DFT results

Q: What does HSE06@PBE give for TaLi2SbO6 (space group R3, #146) (under 12 GPa pressure)?
A: The calculated Eg is 5.1 eV.

Q: What does HSE06@PBE give for a 2D sheet of HfSSe (+2.4% equibiaxial in-plane strain)?
A: The calculated Eg is 1.9 eV.

Q: What does DFT (LDA) give for SnPbSSe (space group Pmm2, #25) ([001] axis strained by -4.5%, remaining dimensions unchanged)?
A: The calculated Eg is 0.0 eV.

Q: What does LAK give for HfZrN2 (space group P-6m2) (+1% uniaxial strain along [1-100], other dimensions held)?
A: The calculated Eg is 0.0 eV.

Task: estimate the DFT-PBE result for Bi4Ga4CdNi (space group C222, #21).
Answer: calculated Eg 0.0 eV

Q: What does DFT-PBEsol give for Sn2GeSi3N8 (space group Pm, #6) (biaxially strained by -2% in the (001) plane)?
A: The calculated Eg is 1.8 eV.

Task: estimate the PBE+D3(BJ) result for Al8GaInSb10 (space group Cm, #8).
Answer: calculated Eg 0.8 eV

Q: What does DFT (LDA) give for TaVN2 (space group P3m1) (-1% uniaxial strain along [0001])?
A: The calculated Eg is 0.0 eV.

Q: What does DFT-PBE give for NiMgTe4 (space group P21/c, #14)?
A: The calculated Eg is 0.0 eV.

Task: estimate the DFT-PBE result for Ti2LaNaO6 (space group I-42m, #121).
Answer: calculated Eg 2.1 eV

Task: estimate the revPBE+SOC result for GaLiO2 (space group P63/mmc, #194).
Answer: calculated Eg 3.1 eV
In the lab, GaLiO2 (Pna21) shows a band gap of 5.6 eV (powder, optical band gap).

Q: What does DFT (LDA) give for Ga3InTeSe3 (space group P3m1, #156) (biaxially strained by -0.75% in the (0001) plane)?
A: The calculated Eg is 0.3 eV.